VLi₃O₄ [#31]
functional: PBEsol's harmonic phonons
zero-point shift of the gap at a fixed lattice: -924 meV
shift of the gap at 300 K at a fixed lattice: -1109 meV

KMo4S8 [P-1]
functional: r2SCAN+rVV10
formation energy: -0.97 eV/atom

Al₃Be₂RuTh₃ [#189]
functional: DFT (r2SCAN)
volume: 20.1 Å³/atom

double perovskite BiLuBa₂O₆
functional: a calculation of effective masses (r2SCAN on HSE06's structure, without spin-orbit coupling)
mean hole mass: 1.16 mₑ
density-of-states mass of the electrons: 0.34 mₑ
electron mass in the lightest direction: 0.35 mₑ
electron mass in the heaviest direction: 0.35 mₑ
electrons' distance to the next band at their edge: 2.67 eV
density-of-states mass of the holes: 10.59 mₑ

Hg2Sb4O5Br4 [C2/c]
functional: DFT (r2SCAN)
formation energy: -1.05 eV/atom

SnIn₂Ca [#123]
functional: PBEsol, harmonic
lowest optical phonon at Γ (negative if imaginary) by PBEsol: 70 cm⁻¹
highest phonon at Γ without the LO shift by PBEsol: 189 cm⁻¹
lowest phonon among the waves that double the cell (negative if imaginary) by PBEsol: -8 cm⁻¹
top of the phonon spectrum by PBEsol: 195 cm⁻¹

BaC₄O₄ [#119]
functional: DFT (r2SCAN)
formation energy: -1.17 eV/atom

Mg₅B [#191]
functional: DFT-PBE
formation energy: 0.34 eV/atom

Li3SiO3F [Cmc21]
functional: at 0 K, r2SCAN
largest clamped Pockels coefficient r: 2.29 pm/V
clamped n³r in the best direction: 8.6 pm/V
largest clamped n³r over the permittivity along the field: 1.31 pm/V

KTaO3 [Fd-3m]
functional: DFT (r2SCAN)
volume: 14.8 Å³/atom
expt.: KTaO3 (Pm-3m): volume = 12.69 Å³/atom (298 K, diffraction)

Ti₂CN [#59]
functional: DFT (r2SCAN)
formation energy: -1.48 eV/atom

GdF₃ [#59]
functional: DFT (r2SCAN)
remark: the magnetic order is undecided
largest atomic moment: 6.89 μB
magnetisation: 1.70 T
lead of parallel spins over the best other order: 0.0 meV per magnetic atom
expt.: GdF3 (Pnma): saturation moment per atom = 1.75 μB (powder, 2 K, VSM magnetometry)

K2In2Al3F13 [P-1]
functional: r2SCAN+rVV10
volume: 13.9 Å³/atom

La₃GeN [#62]
functional: DFT (r2SCAN)
density: 6.52 g/cm³
energy above competing phases: 27 meV/atom
cohesive energy: 5.14 eV/atom
states at Fermi level: 0.61 per eV per atom

CsBOS [#36]
functional: r2SCAN+rVV10
formation energy: -1.77 eV/atom

Ba₃AsN [#194]
functional: r2SCAN+rVV10
magnetic moment: 0.00 μB/atom